Simulation summary

Crystal	Space group	Theory	Calculated minimum direct band gap [eV]	observed
SrYAgS3	Cmcm	HSE06	2.892	-
CaMg2P2	P-3m1	PBEsol	2.357	-
YAuO2	R-3m	SCAN+rVV10	2.770	-
dipotassium tetrabromopalladate	I4/mmm, #139	DSH	4.814	K2PdBr4 (P4/mmm): optical gap 1.82 eV (single crystal, 8 K, optical absorption)